Calculated properties

At the r2SCAN level, Ti3O3N (Pm-3m) shows a theoretical bandgap energy of 0.0 eV.
According to r2SCAN, Ce3EuErN5 (P-1) (remark: 4f moments left out; the magnetic order is undecided) has a maximum on-site magnetic moment of 6.49 μB, a magnetization of 0.00 T, an absolute value of the spin polarization at EF of 0.00 % and a min(E_non-FM) − EFM of -4 meV per magnetic atom.
At the r2SCAN level, Co3ScBa (P4/nmm) shows a crystal density of 5.05 g/cc, an energy above the convex hull of competing phases of 233 meV atom⁻¹, a cohesive energy of 3.98 eV per atom and a N(EF) of 0.32 per eV per atom.
At the r2SCAN+rVV10 level, SnFeAs (Pmn2_1) shows an E_f of 0.0 eV per atom.
At the r2SCAN level, Ni4Sr8O15 (Pmmm) shows a V/N of 13 Å^3/atom.
According to r2SCAN+U, VAu5O4 (I-4m2) has an E_f of -0.6 eV per atom.
In experiments on AgSbO3 (phase not stated), the band gap is 2.4 eV. According to r2SCANh, AgSbO3 (C2/m) has a theoretical bandgap energy of 1.6 eV.
According to r2SCAN+D4, Ta2O3I4 (C2/m) has a V/N of 28 Å^3/atom.
At the r2SCAN+rVV10 level, Fe8Ge (R-3) shows a V/N of 12 Å^3/atom.
According to r2SCAN, the (100) surface of PdGeF6 (Fm-3m) has an ionization potential (IP) of 8.6 eV.
According to r2SCAN+U, orthorhombic MnErO3 has an E_f of -3.1 eV per atom.
At the r2SCAN level, Fe4Ge3 (Cmcm) (remark: the magnetic order is undecided) shows a net magnetization of 0.0 μB per atom.
At the G0W0 from HSE06 with spin-orbit coupling level, Bi4Cd2Mg3Ba (P-3m1) (start: HSE06) shows a G₀W₀ margin of the topological class of 0.09 eV, an E_inv (G0W0, negative for inverted bands) of -0.41 eV and a lasting inversion energy from one-shot GW of 0.00 eV.
At the r2SCAN level, In3Ge2 (P-3m1) shows a V/N of 27 Å^3/atom.
At the r2SCAN+rVV10 level, CrAlO4F (P4_12_12) shows a net magnetization of 0.0 μB per atom.
At the r2SCANh level, MoFeO3 (C2/m) shows a net magnetization of 0.0 μB per atom.
At the r2SCAN level, Cu5Co3Ca (P3m1) (remark: the magnetic order is undecided) shows a net magnetization of 0.6 μB per atom.
At the a learned potential (on structures that it relaxed and DFT didn't) level, RhLiS2 (P-3m1) (ion: Li, by: vacancy, directions: 1) shows a Li vacancy migration barrier along the lowest-energy path (machine-learning potential) of 0.53 eV.
When TiSrN2 (P4/nmm) is measured, the band gap is 1.63 eV (polycrystal, optical absorption edge). At the r2SCAN level, TiSrN2 (P2_1/c) shows a theoretical minimum vertical gap between the valence and conduction bands of 2.12 eV.
According to HSE06, BeSiN2 (P3m1) has a theoretical minimum vertical gap between the valence and conduction bands of 7.21 eV.
At the r2SCAN+rVV10 level, Cu2Ta2Se5 (P21) shows a crystal density of 7.48 g/cc, an energy above the convex hull of competing phases of 36 meV atom⁻¹, a cohesive energy of 4.96 eV per atom and a N(EF) of 0.20 per eV per atom.
According to r2SCAN+rVV10, Ti2RuO7 (P21/c) has a V/N of 11 Å^3/atom.
At the r2SCAN level, InRuCaGe2 (I4/mmm) shows a crystal density of 6.34 g/cc, an energy above the convex hull of competing phases of 136 meV atom⁻¹, a cohesive energy of 4.06 eV per atom and a N(EF) of 0.55 per eV per atom.
At the r2SCAN+U level, FeTlO2 (P4_2/mnm) shows an E_f of -1.3 eV per atom.